DFT results

CdPbP2 [I-42d] / PBEsol+D3 / V/N 26 Å3/atom
Cu4C4N4SeS3 [Cm] / hybrid DFT (HSE06) / V/N 19 Å3/atom
Si3CSn2 [Cm] / DFT (r2SCAN) / V/N 20 Å3/atom
Sb4SeSTe4 [Pm] / rev-vdW-DF2 / V/N 31 Å3/atom
PdZn5 [Amm2] / DFT-PBEsol / V/N 14 Å3/atom
Hg2SSe [I-42d] / PET-OMAD-S (machine-learned potential) / V/N 27 Å3/atom
WSTe [R3m] / rVV10 / V/N 23 Å3/atom
In4Al2P3SbAs2 [R3] / DFT-PBEsol / V/N 26 Å3/atom
Ba2SrIn [I-4] / DFT-PBEsol / V/N 45 Å3/atom
SrAu6Si [R-3m] / r2SCAN+SOC / V/N 21 Å3/atom
In3Al2As5 [C2/m] / DFT (r2SCAN) / V/N 21 Å3/atom
tetragonal Ba2CaReO6 / DFT-PBEsol / V/N 14 Å3/atom; vs experiment: volume = 14.56 Å³/atom (diffraction)
Np [Pnma] / DFT (r2SCAN) / V/N 18 Å3/atom; vs experiment: volume = 19.22 Å³/atom (diffraction)
NpSeO5 [P21/m] / rVV10 / V/N 15 Å3/atom; vs experiment: volume = 15.07 Å³/atom (296 K, diffraction)
HfZr3NbN5 [Imm2] / DFT-PBEsol / V/N 11 Å3/atom
Ti3In2 [R-3m] / MACE-MPA-0 (machine-learned potential) / V/N 19 Å3/atom
WSnS3Te [Imm2] / PET-OMAD-S (machine-learned potential) / V/N 25 Å3/atom
Nb3AsP2 [Fdd2] / DFT-PBEsol / V/N 16 Å3/atom
SrLa2Ag6 [P6/mmm] / PET-OMAD-S (machine-learned potential) (remark: doubtful: it relaxed to a cell whose proportions differ from the given one's by over 8%) / V/N 24 Å3/atom
CuNi3Al6 [Amm2] / MACE-MPA-0 (machine-learned potential) / V/N 13 Å3/atom
Nb2PdS6 [C2/m] / rVV10 / V/N 20 Å3/atom
V3W3Ge2 [R32] / PET-OMat-S (machine-learned potential) / V/N 15 Å3/atom
perovskite KTO / PBE0 / V/N 13 Å3/atom; vs experiment: volume = 12.69 Å³/atom (298 K, diffraction)
Sc5Ga2N7 [C2/m] / MACE-MPA-0 (machine-learned potential) / V/N 11 Å3/atom
Hf3N [P6322] / rMS-RPBEl / V/N 17 Å3/atom
GaAlP2 [C2/m] / DFT (r2SCAN) / V/N 21 Å3/atom
Al4In3GaN8 [Cm] / DFT (r2SCAN) / V/N 12 Å3/atom
Rh2AgAu3Zn6 [I4mm] / DFT (r2SCAN) / V/N 15 Å3/atom
CsSr2BiO5 [Immm] / MACE-MPA-0 (machine-learned potential) / V/N 18 Å3/atom
Ta7NbPb [Imm2] / SevenNet-0 (machine-learned potential) / V/N 19 Å3/atom
V4Al5 [I4/mmm] / r2SCAN+rVV10 / V/N 14 Å3/atom
FeCo [Pmma] / PET-OMat-S (machine-learned potential) / V/N 10 Å3/atom; vs experiment: FeCo (Pm-3m): volume = 11.66 Å³/atom (diffraction)